* α-O (C2/m), initial structure: C2/m: r²SCAN+D3(BJ) net magnetic moment μ 1.00 Bohr magnetons per atom
* CuNiO2 (C2/c): AM05+SOC net magnetic moment μ 0.22 Bohr magnetons per atom
* CrPd3 (I4/mmm): GGA-PBEsol net magnetic moment μ 0.66 Bohr magnetons per atom
* NbTiCo10 (R-3): BEEF-vdW (remark: doubtful) net magnetic moment μ 0.97 Bohr magnetons per atom
* K2CoTe2 (Ibam), spins ferromagnetic: HSE net magnetic moment μ 0.60 Bohr magnetons per atom
* Mn2IrCo2PdGa2 (P-4m2): r²SCAN net magnetic moment μ 1.19 Bohr magnetons per atom
* Fe7Co3PdNi3 (P4mm), +3.6% shear strain between [001] and [100]: GGA-PBEsol net magnetic moment μ 1.83 Bohr magnetons per atom
* MnTiBr6 (R-3): SCAN net magnetic moment μ 0.62 Bohr magnetons per atom
* HfCrRuAl (F-43m), parallel spin configuration: HSE net magnetic moment μ 0.75 Bohr magnetons per atom
* Dy2S2Te (I4/mmm): HSE net magnetic moment μ 2.00 Bohr magnetons per atom
* La3TiAl2O9 (P-3m1): GGA-PBEsol net magnetic moment μ 0.06 Bohr magnetons per atom
* Cr2GaN (R3m), magnetic ordering: ferromagnetic: r²SCAN net magnetic moment μ 1.19 Bohr magnetons per atom
* RbNaMnH6 (F-43m): TASK net magnetic moment μ 0.33 Bohr magnetons per atom
* BaIrAlO6 (P-31m): N12 net magnetic moment μ 0.02 Bohr magnetons per atom
* Cs2LiMnI6 (P-3m1): GGA-PBEsol net magnetic moment μ 0.40 Bohr magnetons per atom
* Cr4Zn2CAs (P-3m1): WC net magnetic moment μ 0.00 Bohr magnetons per atom
* Mn3Ag5 (P2/m): HSE net magnetic moment μ 0.00 Bohr magnetons per atom
* MnTe2 (P63mc), using the TiTe2 cell parameters: LDA net magnetic moment μ 0.96 Bohr magnetons per atom
* Ge2MnReO6 (Fm-3m): r²SCAN (remark: doubtful) net magnetic moment μ 0.17 Bohr magnetons per atom
* MnCo2Pd9 (P4/mmm), using the MnCo2Ni9 cell parameters: TM net magnetic moment μ 0.76 Bohr magnetons per atom
* YbFe2O4 (R-3m): GGA-PBEsol (remark: doubtful) net magnetic moment μ 1.09 Bohr magnetons per atom
* LiNbO3-type TiNiO3: GGA-PBEsol (remark: not the ground state) net magnetic moment μ 0.40 Bohr magnetons per atom; vs lab value: TiNiO3 (R-3): saturation moment per atom 0.446 μB (in a saturating field, 1.5 K, pulsed-field magnetisation)
* La3FeAl2O9 (Cmmm), uniaxially strained by -1.6% along [010]: AM05 net magnetic moment μ 0.28 Bohr magnetons per atom
* Ir3Co2 (Cmmm): BEEF-vdW net magnetic moment μ 0.80 Bohr magnetons per atom
* SrCaFeGeO6 (F-43m): BEEF-vdW net magnetic moment μ 0.40 Bohr magnetons per atom
* W2VTe4Se2 (P3m1): HSE net magnetic moment μ 0.12 Bohr magnetons per atom
* CrAl2 (Pnma), magnetic ordering: ferromagnetic: LAK net magnetic moment μ 0.66 Bohr magnetons per atom
* hexagonal CsNiF3, magnetic ordering: ferromagnetic: r²SCAN+rVV10 net magnetic moment μ 0.40 Bohr magnetons per atom; vs lab value: CsNiF3 (phase not stated): saturation moment per atom 0.12 μB (4.2 K, not the form ordering near 2.7 K)
* Fe2CuPdTe8 (C2/m): PBEsol+SOC net magnetic moment μ 0.09 Bohr magnetons per atom
* TiCo3CuAl (Amm2): PBEsol+SOC (remark: doubtful: the result may owe much to the strain of another method's geometry) net magnetic moment μ 0.49 Bohr magnetons per atom
* Co4AgAl5 (P4/mmm): rev-vdW-DF2 net magnetic moment μ 0.00 Bohr magnetons per atom
* Pt7Co (Fm-3m): LDA (remark: doubtful) net magnetic moment μ 0.45 Bohr magnetons per atom